DFT results

## Ruddlesden-Popper strontium orthostannate (space group I4/mmm), -1.2% biaxial strain in the (100) plane
HSE06@PBE results
calculated smallest direct gap: 5.084 eV
experiment: unstrained Sr2SnO4 (Cmce): optical gap 4.6 eV (roughly, at an unstated temperature, by optical absorption)

## cubic TaBiBa2O6, -0.75% uniaxial strain along [001]
GGA-PBE results
lowest optical phonon at the zone centre (negative if imaginary): -138.4 cm⁻¹

## Al2NP (space group P3m1), +2.25% shear strain between [0001] and [1-100]
PET-OMat-S (machine-learned potential) results
remark: without LO-TO splitting
top optical phonon: 626 cm⁻¹

## silicon-XII, +1% uniaxial strain along [0001]
GGA-PBEsol results
remark: without LO-TO splitting
top optical phonon: 481 cm⁻¹
experiment: unstrained Si (diamond cubic, Fd-3m): highest zone-centre phonon 520 cm⁻¹ (single crystal, micro-Raman)

## CdSnSe2 (space group P4/mmm), -1.2% uniaxial strain along [001]
PET-OMAD-S (machine-learned potential) results
volume: 24 Å³ per atom

## ZrAlN2 (space group P-3m1)
GGA-PBEsol results
energy of formation: -1.3 eV per atom

## TiPdSi2 (space group P21/m), at 9 GPa
optB88-vdW results
density of states within about 0.2 eV of the Fermi level: 0.333 states/eV per atom

## TaYCl8 (space group P2)
PBE+D3(BJ) results
remark: doubtful
hole mass (harmonic mean over directions): 2.558 m_e

## ordered VTa0.5Nb0.5O4 (space group Pm), spins alternating (010) planes
vdW-DF-C09 results
remark: doubtful: it includes the strain energy of another functional's geometry
energy relative to the ferromagnetic start: 178.8 meV per V atom

## SrTiO3 (space group P4mm)
GGA-PBEsol results
density: 5.156 g/cm³
mean distance to the nearest neighbour: 2.072 Å
lattice constant a: 3.890 Å
lattice constant c: 3.906 Å
shortest distance from Ti to another atom: 1.880 Å
experiment: SrTiO3 (cubic, Pm-3m): density 5.116 g/cm³ (single crystal, 293 K)

## Sn4C3Ge (space group R3m)
r²SCAN results
density of states within about 0.2 eV of the Fermi level: 0.139 states/eV per atom

## Ti2N2O (space group Cmc21), +1.2% shear strain between [100] and [001]
mBJ results
mean electron mass: 1.08 electron masses

## zinc-blende cadmium selenide
PBE0 results
calculated smallest direct gap: 1.911 eV
experiment: band gap 1.7 eV (sphalerite, 300 K, direct)

## HfSi (hafnium monosilicide) (space group Cmmm)
GGA-PBE results
volume: 18 Å³ per atom
experiment: HfSi (Pnma): volume 16.97 Å³/atom (diffraction)

## ordered In0.2Al0.8N (space group R-3m), -1.5% biaxial strain in the (0001) plane
AM05 results
volume: 9 Å³ per atom

## ZrNbTi2Si4 (space group Pmmm), at 2.5 GPa
r²SCAN results
volume: 15 Å³ per atom

## Nb2CAs (space group Pmc21), at 4.5 GPa
r2SCAN+rVV10 results
density of states within about 0.2 eV of the Fermi level: 0.390 states/eV per atom

## Sn2CdSeTe2 (space group P3m1)
GGA-PBE results
elastic constant C44: 16.74 GPa
Poisson's ratio (Hill average): 0.330
longitudinal speed of sound in a polycrystal: 3.176 km/s
transverse speed of sound in a polycrystal: 1.600 km/s
elastic Debye temperature: 172.4 K

## HgZnNCl (space group P3m1)
PBE0 results
calculated band gap: 0.0 eV

## ordered Cs0.5Rb0.5F (space group P4/mmm)
GGA-PBEsol results
energy of formation: -2.6 eV per atom

## Zn3Pb5O8 (space group Imm2)
vdW-DF-C09 results
remark: doubtful: it relaxed to a cell whose proportions differ from the given one's by over 8%
energy of formation: -1.2 eV per atom

## Ge4SSe2Te (space group Cm)
MACE-MPA-0 (machine-learned potential) results
remark: doubtful: it includes the strain energy of another functional's geometry
energy relative to the Pm order with 44% unlike pairs: 2.012 meV/atom

## K3Cl2Br (space group P-3m1), +2% biaxial strain in the (0001) plane
GGA-PBEsol results
calculated band gap: 4.6 eV

## Zn2MgO3 (space group Cm), Cm order with 44% unlike pairs
PBEsol+D3 results
volume: 12 Å³ per atom

## PdLi2S2 (space group Immm)
GGA-PBE results
mean electronic relative permittivity: 7.575
long-wavelength refractive index (mean over directions): 2.752

## ordered SnSe1.25S0.75 (space group Cm), +2% biaxial strain in the (010) plane
r²SCAN results
longest distance from S to its first shell of neighbours: 2.627 Å
strain normal to the (010) plane: -0.859 %

## ordered Sn0.5Ge0.5STe (space group Pm), at 6 GPa
r2SCAN+D3(BJ) results
density of states within about 0.2 eV of the Fermi level: 0.417 states/eV per atom

## In2GaAlO6 (space group P-6m2), -0.75% biaxial strain in the (0001) plane
PET-OMat-S (machine-learned potential) results
energy relative to the unstrained cell: 1.262 meV/atom
mean in-plane stress, positive in tension: -2.331 GPa

## hexagonal erbium disilicide, -2% biaxial strain in the (0001) plane
GGA-PBEsol results
volume: 17 Å³ per atom

## NiCu4Al2 (space group R3m)
PET-OMat-S (machine-learned potential) results
lowest optical phonon at the zone centre (negative if imaginary): 55.72 cm⁻¹

## Al4YBN6 (space group P3m1)
GGA-PBEsol results
mean electron mass: 0.39 electron masses

## ReW2NbS8 (space group Pmm2)
GGA-PBE results
calculated band gap: 0.7 eV